DFT results

Compound  Space group  System  Functional  Remark  Result  lab value
Rh6VNb  No. 187  -  r2SCAN  -  formation energy from the elements -0.48 eV per atom  -
GeC  No. 194  -1.2% uniaxial strain along [0001]  vdW-DF2  -  V/N 18.3 A^3/atom  -
AlCo2Nb  No. 123  -  r2SCAN  -  theoretical E_gap 0.00 eV  -
IrHgF6  No. 148  -  SevenNet-0 (machine-learned potential)  -  elastic modulus C44 12.97 GPa; VRH Poisson's ratio 0.256; longitudinal wave velocity of the polycrystalline aggregate 1.794 km/s; isotropic aggregate V_S 1.028 km/s; Debye characteristic temperature from elastic data 137.1 K  -
Ge10Sn3SiC2  Cm  +3.6% uniaxial strain along [010], other dimensions held  PBEsol  -  theoretical E_gap 0.00 eV  -
NiVBaP2  No. 119  -2% biaxial strain in the (001) plane  PBEsol+SOC  -  net spin moment 0.19 μB per atom  -
beta-SnS  No. 63  +3% biaxial strain in the (001) plane  SCAN+rVV10  -  V/N 24.9 A^3/atom  unstrained SnS (Pnma): volume = 24.54 Å³/atom (diffraction)
Zn2NiO4  No. 74  -0.75% biaxial strain in the (010) plane  r2SCAN  doubtful: the average over energy may be far from the value at the Fermi level itself, and can even change the other way  D(E) averaged from about 0.4 eV below to about 0.4 eV above E_F 0.337 states/eV per atom  -
Rh5Hf  No. 65  -  r2SCAN  -  unit-cell edge length a 3.868 Å; b lattice parameter 11.74 Å; c 3.868 Å; mass density 13.10 g/cm³; mean NN distance 2.703 Å  -
IrMnHf  No. 74  -  MVS  -  theoretical E_gap 0.00 eV  -
FeZnPb2O6  R3  +3% uniaxial strain along [0001], other dimensions held  vdW-DF-cx  -  net spin moment 0.41 μB per atom  -
CdPb3S4  No. 38  -  HSE06  doubtful: it includes the strain energy of another functional's geometry  formation energy from the elements -0.49 eV per atom  -